Calculated properties

InSnSb (No. 156), under uniaxial strain of -1.5% in the [0001] direction by DFT (PBEsol) (remark: without LO-TO splitting) -> highest zone-center phonon 120 cm-1
Mn (elemental manganese) (No. 166), 10 GPa by CHGNet 0.3.0 (machine-learned potential) (remark: without LO-TO splitting) -> highest zone-center phonon 259 cm-1
Ta8Al (No. 139), (001) biaxial strain, ε = +1% by EAM (force field) (remark: without LO-TO splitting) -> highest zone-center phonon 243 cm-1
Hf2C (No. 162) by SG4 (remark: without LO-TO splitting) -> highest zone-center phonon 583 cm-1
N (elemental nitrogen) (No. 20), 2 GPa by optB88-vdW (remark: without LO-TO splitting) -> highest zone-center phonon 2433 cm-1 [observed: N2 (Pa-3) at ambient pressure: highest zone-centre phonon = 2328 cm⁻¹ (Raman)]
GeSe2 (germanium(IV) selenide) (No. 166), cell parameters taken from HfSe2 by r2SCAN+D3(BJ) (remark: without LO-TO splitting) -> highest zone-center phonon 276 cm-1
AgCu (P4/mmm) by HISS+SOC (remark: without LO-TO splitting) -> highest zone-center phonon 186 cm-1
SrRu2O6 (No. 162), (0001) biaxial strain, ε = -1.5% by DFT-LDA (remark: without LO-TO splitting) -> highest zone-center phonon 662 cm-1 [observed: unstrained SrRu2O6 (layered hexagonal, Ru honeycomb, P-31m): highest zone-centre phonon = 632.5 cm⁻¹ (powder, 300 K, polarized Raman)]
MgY2O4 (No. 74) by PET-OMAD-S (machine-learned potential) (remark: without LO-TO splitting) -> highest zone-center phonon 647 cm-1
GaAl2BAs4 (No. 156) by DFT (PBEsol) (remark: without LO-TO splitting) -> highest zone-center phonon 607 cm-1
ordered Mg0.2Cd0.4Hg0.4Te (No. 160) by r2SCAN meta-GGA (remark: without LO-TO splitting) -> highest zone-center phonon 257 cm-1
SiSSe (No. 12), (001) biaxial strain, ε = -3% by rVV10 (remark: without LO-TO splitting) -> highest zone-center phonon 553 cm-1
ScInS2 (R-3m) by optB88-vdW (remark: without LO-TO splitting) -> highest zone-center phonon 310 cm-1
In3N2P (No. 119) by DFT (PBEsol) (remark: without LO-TO splitting) -> highest zone-center phonon 492 cm-1
Au3PS4 (No. 31) by HSE06 hybrid DFT (remark: without LO-TO splitting) -> highest zone-center phonon 560 cm-1
SnGeO4 (Pmmm), +1.5% uniaxial strain along [100] by DFT (PBEsol) (remark: without LO-TO splitting) -> highest zone-center phonon 828 cm-1
WPtAg (No. 129), +2.4% (001) biaxial strain, out-of-plane dimension fixed by r2SCAN meta-GGA (remark: without LO-TO splitting) -> highest zone-center phonon 206 cm-1
CaAl2B2O7 (R32), at 8 GPa by DFT (PBEsol) (remark: without LO-TO splitting) -> highest zone-center phonon 1326 cm-1
ordered TiS1.5Te0.5 (No. 156) by r2SCAN+D3(BJ) (remark: without LO-TO splitting) -> highest zone-center phonon 385 cm-1
VW2NbSi4 (Pmm2) by DFT (PBEsol) (remark: doubtful: it relaxed to a cell whose proportions differ from the given one's by over 8%; without LO-TO splitting) -> highest zone-center phonon 437 cm-1
ordered Cs0.5Rb1.5KAs (No. 156), 1 GPa by PET-OMAD-S (machine-learned potential) (remark: without LO-TO splitting) -> highest zone-center phonon 140 cm-1
ordered Cd0.5Hg0.5Se (No. 8), (001) biaxial strain, ε = +1.5% by N12 (remark: without LO-TO splitting) -> highest zone-center phonon 172 cm-1
ordered In0.2Ga0.6Al0.2As (No. 44) by PET-OMat-S (machine-learned potential) (remark: without LO-TO splitting) -> highest zone-center phonon 360 cm-1
Cs2NaAlH6 (Fm-3m) by r2SCAN+D3(BJ) (remark: without LO-TO splitting) -> highest zone-center phonon 1454 cm-1